Simulation summary

| formula | symmetry | case | measured | functional | remark | result |
|---|---|---|---|---|---|---|
| SnCdSeTe | R3m | Sn$_\text{Se}$[0], pure-element reservoirs, 28-atom supercell | - | revPBE | doubtful: it includes the strain energy of another functional's geometry | ΔE$_{f}$ 1.34 eV |
| CaSnPb$_{2}$ | P4/mmm | Sr$_\text{Ca}$, 12.5% Sr-doped | - | r²SCAN | doubtful | near-Fermi-level density of states (DOS, window half-width ≈ 0.4 eV) 0.381 states/eV per atom |
| cupric oxide (CuO) | - | slab model of the (101) surface, ≈8 Å thick, O → Se substitution at the outermost O sites | - | r²SCAN | - | magnetic moment 0.10 Bohr magnetons per atom |
| ordered Hf$_{0.5}$Ti$_{0.5}$N | Pmmn | W$_\text{Ti}$, sublattice concentration 1/8 | - | PET-OMat-S (machine-learned potential) | - | energy of substitution 3.42 eV |
| ordered Zr$_{0.5}$Ti$_{0.5}$H$_{2}$ | C2/m | V$_\text{Ti}$[0], pure-element reservoirs, 24-atom supercell | - | SevenNet-l3i5 (machine-learned potential) | doubtful | ΔE$_{f}$ 2.09 eV |
| alpha-molybdenum ditelluride | - | nanosheet, thickness of 2 layers | MoTe2 (P63/mmc): smallest direct gap = 1.06 eV (roughly, as the A exciton's energy, at an unstated temperature, by spectroscopic ellipsometry, on exfoliated multilayer flakes) | rev-vdW-DF2 | - | computed lowest direct bandgap 1.081 eV |
| zinc-blende InP | F-43m | Pb substituting for In, 1 in 27 | - | GGA-PBEsol | doubtful | total spin moment per cell 0.493 μ_B; highest spin magnetic moment among all atomic sites 0.045 μ_B |
| Nb4N5 | I4/m | (001) surface, 4.3 Å film | - | GGA-PBE | - | near-Fermi-level density of states (DOS, window half-width ≈ 0.2 eV) 0.238 states/eV per atom |
| lithium tantalate (LiTaO$_{3}$) | C2/m | - | - | GGA-PBEsol | - | CBM effective mass 1.29 mₑ |
| Ga3P2N | Cmc21 | - | - | GGA-PBEsol | - | heat of formation -0.38 eV/atom |
| Mn$_{2}$P$_{2}$As$_{3}$Cl$_{3}$ | P31m | - | - | vdW-DF-cx | - | magnetic moment 0.87 Bohr magnetons per atom |
| ordered GaTe$_{0.5}$Se$_{0.5}$ | P$\bar{3}$m1 | nanosheet, number of layers: 1 | GaTe0.5Se0.5 (alloy, monoclinic, C2/m): band gap = 1.8 eV (nanostructure, photoluminescence) | PBE0@PBE | - | computed lowest direct bandgap 2.642 eV |
| CrNiTe$_{2}$ | P$\bar{3}$m1 | - | - | GGA-PBE | - | atomic volume 20.1 Å³ per atom |
| niobium arsenide (NbAs) | I4$_{1}$md | (110) slab, 8.5 Å slab | - | GGA-PBEsol | - | surface energy σ 2.13 J/m² |
| NiTiCl$_{6}$ | R3 | nanosheet, number of layers: 1 | - | PBE+D3(BJ) | - | cleavage energy 0.21 J/m² |
| CoNiSi4 | P4/mmm | (101) surface, 12.3 Å film | - | WC | - | near-Fermi-level density of states (DOS, window half-width ≈ 0.2 eV) 0.258 states/eV per atom |
| zinc-blende GaSb | F-43m | - | formation enthalpy = -41.8 kJ/mol (298 K) | LAK | doubtful: it includes the strain energy of another functional's geometry | heat of formation -0.27 eV/atom |
| ZrTi$_{2}$N$_{3}$ | Immm | (001) slab, 9.3 Å slab | - | GGA-PBE | - | average nearest-neighbour interatomic distance 2.104 Å; separation of the film's two opposite outermost atomic planes 7.726 Å; shortest interatomic distance 2.033 Å |
| ordered HfSnS$_{3.5}$Te$_{0.5}$ | Cm | Te$_\text{i}$[0], pure-element reservoirs, 24-atom supercell | - | rSCAN | doubtful: it includes the strain energy of another functional's geometry | ΔE$_{f}$ 1.56 eV |
| magnesium telluride (MgTe) | P6$_{3}$mc | (10$\bar{1}$0) slab, 12.0 Å slab | - | PBE0@PBE | - | CBM depth below vacuum 3.12 eV |
| Ge$_{2}$SbGaTe$_{5}$ | P3m1 | - | - | LDA | - | heat of formation -0.11 eV/atom |
| titanium nitride (TiN) | - | slab model of the (11$\bar{2}$0) surface, roughly 7 angstroms thick | - | LDA (VWN) | - | near-Fermi-level density of states (DOS, window half-width ≈ 0.2 eV) 0.682 states/eV per atom; spin polarization near the Fermi level 1.76 %; highest spin magnetic moment among all atomic sites 0.128 μ_B |
| Na$_{2}$FeCoF$_{6}$ | C2/m | V$_\text{F}$[0] (next to 2 Co), calculated in a cell of 30 atoms | - | LDA | - | total spin moment per cell 20 μ_B; highest spin magnetic moment among all atomic sites 3.725 μ_B |
| GeSi2N4 | P21/m | (010) surface, 5.9 Å film | - | PBE0@PBE | - | IP 7.43 eV |